r2SCAN meta-GGA gives NdFe₄Sb₁₂ [Im3̄, No. 204] (remark: 4f moments left out) a largest site-resolved magnetic moment of 1.24 Bohr magnetons, a saturation magnetic polarisation Js of 0.00 T, an absolute spin polarisation at the Fermi level of 0.0 % and a FM stabilisation energy against the most favourable competing order of -28 meV per magnetic atom. When it is measured, the ordered moment is 2.04 μB (filled skutterudite, LaFe4P12-type, for Nd, earlier measurement quoted).
HSE06 hybrid DFT predicts that sodium hexachloroniobate(V) [R3, No. 146] has a computed band gap Eg of 3.41 eV.
r²SCAN+rVV10 predicts that Y₃Mn₄ZnAl [C2/m, No. 12] has a magnetic moment of 0.00 Bohr magnetons per atom.
r2SCAN meta-GGA gives LaAu2Si2 [I4/mmm] a formation energy from the elements of -0.69 eV per atom.
r2SCAN meta-GGA gives CaFe₂P₂ [I4/mmm, No. 139] an incompressibility of 61 GPa.
r²SCAN+rVV10 gives CsTcCl₅ [Pmmn, No. 59] a magnetic moment of 0.00 Bohr magnetons per atom.
GGA-PBE gives KBaBi [F-43m] an average volume per atom of 49.6 Å^3/atom.
r2SCAN meta-GGA predicts that Sr₂Hg₂Te₃F₂ [I4̄m2, No. 119] has a formation energy from the elements of -1.92 eV per atom.
r2SCAN meta-GGA gives SrCaCoH₅ [Imm2, No. 44] an average volume per atom of 11.8 Å^3/atom.
r2SCAN meta-GGA predicts that NaTl₂CuS₂ [P4̄m2, No. 115] has a crystal density of 6.73 g cm⁻³ and a cohesive energy per atom of 2.99 eV per atom.
HSE06 hybrid DFT gives KAlH4 [Cmcm] a computed Eg (direct) of 6.42 eV.
r²SCANh predicts that SrAgO2 [P4/mmm] has a formation energy from the elements of -1.61 eV per atom.